First-principles data

Hf1 S2 Se2 Sn1 [P3m1, trigonal], uniaxial strain ∥ [11-20]: -2.25%, transverse dimensions constant by SevenNet-l3i5+D3(BJ) (machine-learned potential) (remark: without LO-TO splitting) → highest Γ-point phonon frequency 322 cm-1
Ga1 In2 P1 Sb2 [I-4m2, tetragonal], +2% [001] uniaxial strain by r²SCAN (remark: without LO-TO splitting) → highest Γ-point phonon frequency 288 cm-1
W5Mo3 [P2] by SevenNet-0 (machine-learned potential) (remark: without LO-TO splitting) → highest Γ-point phonon frequency 162 cm-1
Mg1 Na1 Sb1 [P4/nmm, tetragonal], biaxially strained by -1.2% in the (001) plane by SevenNet-l3i5 (machine-learned potential) (remark: without LO-TO splitting) → highest Γ-point phonon frequency 224 cm-1
Ag5 In3 O4 [C2/m, monoclinic] by SevenNet-0 (machine-learned potential) (remark: without LO-TO splitting) → highest Γ-point phonon frequency 463 cm-1
Nb1 O4 Sc1 [P2$_1$, monoclinic] by SevenNet-l3i5 (machine-learned potential) (remark: without LO-TO splitting) → highest Γ-point phonon frequency 760 cm-1
C6 Ta5 Ti1 [P-3m1, trigonal] by PET-OMAD-S (machine-learned potential) (remark: without LO-TO splitting) → highest Γ-point phonon frequency 702 cm-1
HgZnSTe [R3m] by Stillinger-Weber (force field) (remark: without LO-TO splitting) → highest Γ-point phonon frequency 438 cm-1
C1 Si3 [P-4m2, tetragonal], at 6 GPa by GFN1-xTB (tight binding) (remark: without LO-TO splitting) → highest Γ-point phonon frequency 556 cm-1
Mo1 S1 Se1 [P-6m2, hexagonal], -1% [0001] uniaxial strain by SevenNet-l3i5+D3(BJ) (machine-learned potential) (remark: without LO-TO splitting) → highest Γ-point phonon frequency 459 cm-1 [lab value: Mo1 S1 Se1 (P3m1): highest zone-centre phonon 442 cm⁻¹ (film, 1 layer, 10 K, Raman)]
Ge3 Pb1 Sn4 [Pm, monoclinic] by MACE-MPA-0 (machine-learned potential) (remark: without LO-TO splitting) → highest Γ-point phonon frequency 195 cm-1
tetragonal SiS$_2$ [I-42d, tetragonal], -3% [100] uniaxial strain by SevenNet-l3i5 (machine-learned potential) (remark: without LO-TO splitting) → highest Γ-point phonon frequency 508 cm-1 [lab value: unstrained SiS2 (bulk chain structure of edge-sharing tetrahedra, Ibam): highest zone-centre phonon 630 cm⁻¹ (Raman)]
TaNbTiSi6 [P2] by PET-OMat-S (machine-learned potential) (remark: without LO-TO splitting) → highest Γ-point phonon frequency 394 cm-1
cubic perovskite KMgF3 [Pm-3m] by GGA-PBE (remark: without LO-TO splitting) → highest Γ-point phonon frequency 429 cm-1 [lab value: highest zone-centre phonon 498 cm⁻¹ (cubic perovskite, highest of three infrared-active f1u modes, infrared absorption)]
Mg1 Na1 O4 V1 [Cmcm, orthorhombic] by PET-OMat-S (machine-learned potential) (remark: without LO-TO splitting) → highest Γ-point phonon frequency 899 cm-1
SnO, sheet, -2% biaxial strain in its plane by GGA-PBEsol (remark: without LO-TO splitting) → highest Γ-point phonon frequency 545 cm-1
Ta2O5 [Pmmn] by GGA-PBEsol (remark: without LO-TO splitting) → highest Γ-point phonon frequency 991 cm-1
zinc-blende SiGe [F-43m], at 4 GPa by CHGNet 0.3.0+D3(BJ) (machine-learned potential) (remark: without LO-TO splitting) → highest Γ-point phonon frequency 354 cm-1 [lab value: Si0.5Ge0.5 (diamond-type random alloy, Fd-3m): highest zone-centre phonon 490 cm⁻¹ (film, 300 K, Raman scattering)]
MgSnO3 [R3c], -2% uniaxial strain along [0001] by GGA-PBE (remark: doubtful; without LO-TO splitting) → highest Γ-point phonon frequency 622 cm-1
B2 YZn [Pm-3m, cubic] by LDA (remark: without LO-TO splitting) → highest Γ-point phonon frequency 147 cm-1
Ni4TiSnO8 [F-43m] by GGA-PBEsol (remark: not the ground state; without LO-TO splitting) → highest Γ-point phonon frequency 673 cm-1
Cd1 Pb1 Se1 Te1 [P3m1, trigonal], constrained to the CdHgSeTe lattice by PET-OMat-S (machine-learned potential) (remark: without LO-TO splitting) → highest Γ-point phonon frequency 181 cm-1
As1 Ca1 I1 Mg1 [Pmm2, orthorhombic] by LDA (remark: without LO-TO splitting) → highest Γ-point phonon frequency 346 cm-1
Ba1 Ga4 Sr1 [Pmmm, orthorhombic] by GGA-PBE (remark: without LO-TO splitting) → highest Γ-point phonon frequency 207 cm-1
Al1 Ga2 In3 P6 [P3m1, trigonal] by PET-OMat-S (machine-learned potential) (remark: without LO-TO splitting) → highest Γ-point phonon frequency 426 cm-1
Bi1 In2 O6 Sc1 [P-3m1, trigonal] by MACE-MPA-0 (machine-learned potential) (remark: without LO-TO splitting) → highest Γ-point phonon frequency 577 cm-1
α-GeTe by GGA-PBEsol (remark: without LO-TO splitting) → highest Γ-point phonon frequency 124 cm-1 [lab value: highest zone-centre phonon 127 cm⁻¹ (rhombohedral ferroelectric, Raman scattering)]
Ba3 Hf2 O9 Zr1 [P4/mmm, tetragonal], biaxially strained by +0.5% in the (001) plane by GGA-PBEsol (remark: without LO-TO splitting) → highest Γ-point phonon frequency 741 cm-1
In4AlP4As [Imm2] by LDA (remark: without LO-TO splitting) → highest Γ-point phonon frequency 407 cm-1
Gd2 O3 [P-3m1, trigonal], constrained to the La$_2$O$_3$ lattice by r²SCAN (remark: without LO-TO splitting) → highest Γ-point phonon frequency 424 cm-1 [lab value: unstrained Gd2 O3 (Ia-3): highest zone-centre phonon 569 cm⁻¹ (powder, Raman)]
rock-salt HfC [Fm-3m], -2% biaxial strain in the (001) plane by GGA-PBE (remark: without LO-TO splitting) → highest Γ-point phonon frequency 486 cm-1
Ga2 S3 [R-3c, rhombohedral], biaxially strained by +2.4% in the (0001) plane by CHGNet 0.3.0 (machine-learned potential) (remark: without LO-TO splitting) → highest Γ-point phonon frequency 300 cm-1 [lab value: unstrained Ga2 S3 (Cc): highest zone-centre phonon 411 cm⁻¹ (powder, infrared spectroscopy)]